Sb2Te3, 2D sheet by PBE+D3(BJ) → electron affinity 4.1 eV
VPtS4 in P2/m, under an applied pressure of 1 GPa by r2SCAN+D3(BJ) → calculated band gap 0.0 eV
HfZr2TiN4 in C2/m, -1% [001] uniaxial strain by r2SCAN meta-GGA → longest distance from Hf to its first shell of neighbours 2.216 Å, mean transverse strain 0.269 %
HfZrGe2O8 in P2, strained +3.38% in shear between [010] and [001] by r2SCAN meta-GGA → electron effective mass 0.50 m_e
ZnWF6 in R-3 by GGA-PBE → density of states within about 0.2 eV of the Fermi level 1.624 states/eV per atom
IrPt2NiSi4 in Pm, (010) plane strained biaxially by +1%, remaining dimensions unchanged by GGA-PBEsol → mean distance to the nearest neighbour 2.378 Å, shortest distance from Pt to its first shell of neighbours 2.415 Å, longest distance from Pt to its first shell of neighbours 2.929 Å
TaNb3Si3Ge in Pm by GGA-PBEsol → mean distance from the Nb site to its 12 nearest neighbours 2.894 Å
WSSe, 2D sheet by HSE06@PBE → calculated band gap 2.2 eV
ZrMo3N4 in P-6m2, P3m1 ordered phase, 6% dissimilar pairs by GGA-PBEsol → volume 10 Å³/atom
HfZrCSe in R3m, biaxially strained by -2.4% in the (0001) plane by WC (remark: doubtful: the smearing may have much effect on the result) → density of states at the Fermi level 0.309 states/eV per atom
BN in P-6m2, biaxially strained by +1.5% in the (0001) plane by DFT-LDA (remark: doubtful) → hole mass (harmonic mean over directions) 0.899 m_e
ordered Hf0.75Zr0.25O2 in I-42m by GGA-PBE → volume 11 Å³/atom
GaNbSe4 in P2/m, -0.8% biaxial strain in the (100) plane by PBE+D3(BJ) → longest distance from Ga to its first shell of neighbours 2.743 Å, strain normal to the (100) plane 0.925 %
Zn2SSe in P3m1 by revPBE+D3(BJ) → calculated band gap 1.7 eV
Zn3SSe2 in I-4m2 by GGA-PBE (remark: without LO-TO splitting) → highest zone-center phonon 283 cm-1
Fe3Al3S4O4 in R3m by GGA-PBEsol → density of states within about 0.4 eV of the Fermi level 0.480 states/eV per atom, spin polarisation near the Fermi level -19.19 %, largest spin moment on one atom 3.081 μB
ordered GaP0.8As0.2 in R3m by SevenNet-l3i5 (machine-learned potential) → shear modulus (Hill average) 36.92 GPa, Young's modulus (Hill average) 94.01 GPa, elastic constant C11 126.1 GPa, elastic constant C12 46.14 GPa, elastic constant C13 36.30 GPa, elastic constant C33 132.0 GPa
Mg3MnO4 in Pm-3m by GGA-PBEsol → lattice constant a 4.262 Å, density 4.114 g/cm³, mean distance to the nearest neighbour 2.131 Å, shortest distance from Mg to its first shell of neighbours 2.131 Å, longest distance from Mg to its first shell of neighbours 2.131 Å
GaAlNP in Pmm2, biaxially strained by +2% in the (001) plane by GGA-PBE (remark: doubtful) → density of states within about 0.2 eV of the Fermi level 0.018 states/eV per atom
In3Ga2AlN6 in P3m1, +1% uniaxial strain along [0001], other dimensions held by GGA-PBEsol (remark: doubtful: the gap is so narrow that the bands may be crossed or inverted) → calculated band gap 0.0 eV
ZrGeO4 in Cmmm, +1% uniaxial strain along [100] by GGA-PBEsol → volume 11 Å³/atom [observed: unstrained ZrGeO4 (I41/a): volume = 10.41 Å³/atom (diffraction)]
SiC in P-6m2, biaxially strained by +3.6% in the (0001) plane by r2SCAN+rVV10 → energy relative to the unstrained cell 73.58 meV/atom, mean in-plane stress, positive in tension 21.62 GPa
TiSi2O6 in C2, biaxially strained by -1.5% in the (001) plane by PET-MAD-S 1.6 (machine-learned potential) → lowest optical phonon at the zone centre (negative if imaginary) 95.89 cm⁻¹
Sb in Pm-3m, initial symmetry P21/m by GGA-PBEsol → density 7.029 g/cm³, mean distance to the nearest neighbour 3.064 Å, lattice constant a 3.064 Å, shortest distance from Sb to another atom 3.064 Å [observed: a = 3.16 Å (diffraction); Sb (A7, R-3m): density = 6.62 g/cm³]
Sb2SeTe2, 2D sheet by HSE06 hybrid DFT → calculated band gap 1.1 eV
TiCo in P4/mmm, under an applied pressure of 9 GPa by GGA-PBEsol → density of states within about 0.4 eV of the Fermi level 1.133 states/eV per atom, spin polarisation near the Fermi level 6.76 %
Tl2As2SnS6 in P-3, -1.2% biaxial strain in the (0001) plane by GGA-PBE → hole mass (harmonic mean over directions) 1.278 m_e, energy relative to the unstrained cell 2.223 meV/atom, mean in-plane stress, positive in tension -1.064 GPa
In3GaP2As2 in Cm, biaxially strained by +1.5% in the (001) plane by PBE+D3 (remark: doubtful: the gap is so narrow that the bands may be crossed or inverted) → calculated band gap 0.1 eV
GaAl2P2Sb in P3m1 by GGA-PBE → shear modulus (Hill average) 38.22 GPa, Young's modulus (Hill average) 95.54 GPa, elastic constant C11 117.4 GPa, elastic constant C12 39.37 GPa, elastic constant C13 30.57 GPa, elastic constant C33 137.0 GPa
SrEuTi2O6 in Fm-3m by GGA-PBEsol → lattice constant a 7.774 Å, density 6.098 g/cm³, mean distance to the nearest neighbour 2.104 Å, shortest distance from O to its first shell of neighbours 1.943 Å, longest distance from O to its first shell of neighbours 1.943 Å
Ga7As6Sb in I-4m2, biaxially strained by -1.6% in the (001) plane by GFN1-xTB (tight binding) → energy relative to the unstrained cell 3.281 meV/atom, mean in-plane stress, positive in tension -1.358 GPa
Au2AgSb in P-6m2 by WC → density of states within about 0.2 eV of the Fermi level 0.440 states/eV per atom, mean Fermi velocity 8.338 10⁵ m/s